With DFT (PBEsol), we obtain for ordered Co3Al0.5Ga0.5 (space group P4/mmm, #123) (+0.75% biaxial strain in the (110) plane) a lattice parameter a of 3.617 Å, a lattice parameter c of 6.739 Å, a ρ of 8.485 g/cm3, a mean nearest-neighbor separation of 2.471 Å, a minimum first-shell coordination distance d_min of Ga of 2.471 Å and a d_max from Ga to its first coordination shell of 2.577 Å.

Calculations on La4Ir3Ga (space group Pmm2, #25) (at 3 GPa) with r2SCAN meta-GGA yield a lattice parameter a of 4.018 Å, a b lattice parameter of 4.402 Å, a lattice parameter c of 10.89 Å, a ρ of 10.36 g/cm3, a mean nearest-neighbor separation of 2.817 Å and an average of the 2 shortest interatomic distances from the Ga site of 2.589 Å.

With HSE06+D3, we obtain for C2F6Se (space group P21/m) (at 3 GPa) a lattice parameter a of 5.520 Å, a ρ of 3.198 g/cm3, a mean nearest-neighbor separation of 1.479 Å, a minimum first-shell coordination distance d_min of C of 1.334 Å and a d_max from C to its first coordination shell of 1.476 Å.

Calculations on R-niobia (space group C2/m, #12) with HSE06 hybrid DFT yield a lattice parameter a of 12.83 Å, a b lattice parameter of 3.814 Å, a lattice parameter c of 3.979 Å, a ρ of 4.535 g/cm3, a mean nearest-neighbor separation of 1.842 Å and a β angle of the conventional unit cell of 90.63 °. When Nb2O5 (phase not stated) is measured, the density is 4.47 g/cm³.

With HSE06 hybrid DFT, we obtain for Cs8AgAuBr6 (space group Immm, #71) a lattice parameter a of 10.49 Å, a b lattice parameter of 10.49 Å, a lattice parameter c of 14.84 Å, a ρ of 3.757 g/cm3 and a mean nearest-neighbor separation of 3.681 Å.

With HSE06 hybrid DFT, we obtain for CsLi2Br3 (space group P-4m2, #115) a lattice parameter a of 4.265 Å, a lattice parameter c of 10.01 Å, a ρ of 3.524 g/cm3 and a mean nearest-neighbor separation of 2.752 Å.

Calculations on Ta7Mo (space group P4/mmm, #123) with r2SCAN meta-GGA yield a lattice parameter a of 4.642 Å, a lattice parameter c of 6.584 Å, a ρ of 15.95 g/cm3, a mean nearest-neighbor separation of 2.834 Å, a minimum first-shell coordination distance d_min of Ta of 2.823 Å and a d_max from Ta to its first coordination shell of 3.369 Å.

Calculations on Sn2CdO3 (space group P21/m) with r2SCAN+rVV10 (remark: doubtful: two programs disagree under rev-vdW-DF2) yield a lattice parameter a of 6.101 Å and a β angle of the conventional unit cell of 97.53 °.

Calculations on CuMnO2 (space group P-1, #2) with DFT (PBEsol) yield a lattice parameter a of 2.845 Å, a b lattice parameter of 3.084 Å, a lattice parameter c of 5.868 Å, a ρ of 5.596 g/cm3 and a mean nearest-neighbor separation of 1.845 Å. In experiments on it, a = 2.88 Å (2 K, neutron powder diffraction, on the paper's own axes). In experiments on CuMnO2 (crednerite, C2/m), the density is 5.3 g/cm³.

Calculations on Bi3As5Te6 (space group Pm, #6) (+2% biaxial strain in the (001) plane) with r2SCAN meta-GGA yield a lattice parameter a of 7.366 Å, a b lattice parameter of 4.267 Å, a lattice parameter c of 14.01 Å, a ρ of 6.798 g/cm3, a mean nearest-neighbor separation of 2.788 Å and a minimum first-shell coordination distance d_min of Bi of 2.807 Å.

With DFT (PBEsol), we obtain for Pd5Au (space group C2/m, #12) a lattice parameter a of 4.788 Å, a b lattice parameter of 8.291 Å, a lattice parameter c of 4.792 Å, a ρ of 13.50 g/cm3, a mean nearest-neighbor separation of 2.755 Å and a β angle of the conventional unit cell of 109.5 °.

With r2SCAN meta-GGA, we obtain for In3GaPAs3 (space group Cm, #8) (-1% biaxial strain in the (001) plane) a lattice parameter a of 13.81 Å, a b lattice parameter of 4.162 Å, a lattice parameter c of 7.334 Å, a ρ of 5.348 g/cm3, a mean nearest-neighbor separation of 2.508 Å and a minimum first-shell coordination distance d_min of P of 2.395 Å.